Calculated properties

formula & symmetry & case & theory & result & expt. \\
\hline
Ti3PbB & Pm-3m & - & LAK & mean density of states in a window of roughly ±0.2 eV centred on EF 0.705 states/eV per atom & - \\
B35 FeGe & - & +3% biaxial strain in the (10-10) plane, other dimensions held & LDA & mean density of states in a window of roughly ±0.2 eV centred on EF 0.889 states/eV per atom; electron spin polarization in an energy window around EF -11.59 %; maximum site-projected spin moment 2.117 Bohr magnetons & unstrained FeGe (B35-type hexagonal kagome (CoSn type), P6/mmm): ordered moment 1.5 μB (single crystal, for Fe, neutron scattering) \\
Ge5Si2C & P3m1, trigonal & +1.5% uniaxial strain along [11-20] & TASK & mean density of states in a window of roughly ±0.2 eV centred on EF 0.054 states/eV per atom & - \\
V3MoSi2 & Fmm2 & on the lattice of Ta3MoSi2 & r²SCAN+SOC & mean density of states in a window of roughly ±0.2 eV centred on EF 1.060 states/eV per atom & - \\
TiRhNiCu & Pmmm, orthorhombic & - & HSEsol & mean density of states in a window of roughly ±0.2 eV centred on EF 0.173 states/eV per atom; average Fermi velocity 4.255 10⁵ m/s; polycrystalline shear modulus in the Voigt-Reuss-Hill approximation 102.5 GPa; E_Hill 266.3 GPa; Hill-averaged Poisson ratio 0.300; vL (polycrystal) 6.218 km/s & - \\
La2ScGa2 & Immm, orthorhombic & - & HSE06 & mean density of states in a window of roughly ±0.2 eV centred on EF 0.713 states/eV per atom & - \\
Zr2S2SeTe & P3m1, trigonal & +1.5% biaxial strain in the (0001) plane & OFR2 & mean density of states in a window of roughly ±0.2 eV centred on EF 0.246 states/eV per atom & - \\
Ag2AlIn & R3m, rhombohedral & - & LAK & mean density of states in a window of roughly ±0.2 eV centred on EF 0.282 states/eV per atom; average Fermi velocity 12.17 10⁵ m/s & - \\